r2SCAN0 predicts that C1 Cr2 Ga1 (No. 194) has a V/N of 12.6 A^3/atom.
rVV10 gives CrOCl (Pmmn) a V/N of 15.9 A^3/atom.
BLYP gives γ′-Fe4N a V/N of 11.4 A^3/atom. When Fe4N (P-43m) is measured, the volume is 10.89 Å³/atom (diffraction).
PBEsol predicts that FeB-type LaSi (No. 62) has a V/N of 24.8 A^3/atom. Experimentally, it has a volume of 25.16 Å³/atom (diffraction).
LDA predicts that thortveitite-type Mn2P2O7 (C2/m) has a V/N of 10.9 A^3/atom. Measurements on Mn2P2O7 (C2/m) find a volume of 11.45 Å³/atom (diffraction).
r2SCAN+rVV10 predicts that Co2FeGa (Fm-3m) has a V/N of 11.3 A^3/atom. Experiment gives it a volume of 11.80 Å³/atom (diffraction).
rVV10 gives PrRu4P12 (Im-3) a V/N of 16.1 A^3/atom.
optB86b-vdW predicts that VCo3 (P63/mmc) has a V/N of 10.6 A^3/atom. In the lab, VCo3 (P6/mmm) shows a volume of 11.21 Å³/atom (diffraction).